## ordered SnS1.6Se0.4 in P3m1
DFT-LDA results
enthalpy of formation: -0.49 eV per atom

## Pt3PdGe2Si2 in Pm, +1.6% uniaxial strain along [001]
GGA-PBEsol results
atomic volume: 15.6 A^3/atom

## Ti2CuAl in P4/mmm
PET-OMAD-S (machine-learned potential) results
elastic stiffness constant C44: 90.00 GPa
Poisson's ratio (Voigt–Reuss–Hill average): 0.320
polycrystalline longitudinal sound velocity: 5.746 km s⁻¹
polycrystalline shear wave velocity: 2.958 km s⁻¹
elastic Debye temperature θD: 402.1 K

## MoNb2N3 in C2/m
SevenNet-l3i5 (machine-learned potential) results
remark: doubtful: it relaxed to a cell whose proportions differ from the given one's by over 8%
lowest optical-branch frequency at the BZ center (negative for an imaginary mode): -31.08 cm-1

## GaAlNAs in R3m, ε_biax = +0.75% in the (0001) plane
r²SCAN results
out-of-plane strain ε⊥ for the (0001) orientation: -0.353 %

## CrTaC2 in P4/mmm
GGA-PBEsol results
average DOS within approximately ±0.2 eV of the Fermi level: 0.620 states/eV per atom
mean Fermi velocity ⟨vF⟩: 3.073 10⁵ m/s
spin polarization ratio near the Fermi energy: 46.86 %
Hill-averaged shear modulus GH: 190.6 GPa
polycrystalline Young's modulus (Hill): 467.3 GPa
elastic stiffness constant C11: 554.3 GPa

## PbSnO2, 2D sheet, isotropic in-plane strain of +2%
WC results
remark: doubtful
electron affinity (EA): 3.21 eV

## PbFe2TiO6 in R3
r²SCAN results
remark: doubtful: it includes the strain energy of another functional's geometry
enthalpy of formation: -2.03 eV per atom

## CuAlC2O6 in R-3
BLYP results
atomic volume: 9.9 A^3/atom

## MnCoNi2 in Pmmm, uniaxial strain ε = -2.4% along [100]
GGA-PBEsol results
lattice constant a: 2.402 angstrom
b: 3.552 angstrom
lattice constant c: 4.931 angstrom
mass density: 9.128 g/cm^3
mean distance to the closest neighbouring atom: 2.402 angstrom
minimum distance from Ni to its nearest neighbors: 2.402 angstrom

## TiGeSiO6 in P2, uniaxial strain ε = -2% along [010]
r²SCAN results
conduction-band effective mass: 3.17 m0

## SiC in P-6m2
GGA-PBEsol results
remark: doubtful: it includes the strain energy of another functional's geometry
ΔE relative to Cm: 516.9 meV atom⁻¹

## B33 TiNi in Cmcm
EAM (force field) results
remark: doubtful: it relaxed to a cell whose proportions differ from the given one's by over 8%
atomic volume: 14.2 A^3/atom
expt.: TiNi (P21/m): volume 13.68 Å³/atom (diffraction)

## NbCoCu in Imma, uniaxial strain ε = -2.4% along [001]
r²SCAN results
atomic volume: 13.3 A^3/atom

## MgZnO2 in P3m1, -1% uniaxial strain along [1-100]
PET-OMAD-S (machine-learned potential) results
atomic volume: 11.8 A^3/atom

## ordered Ba0.75Sr0.25MoO4 in P1
PET-OMAD-S (machine-learned potential) results
atomic volume: 15.9 A^3/atom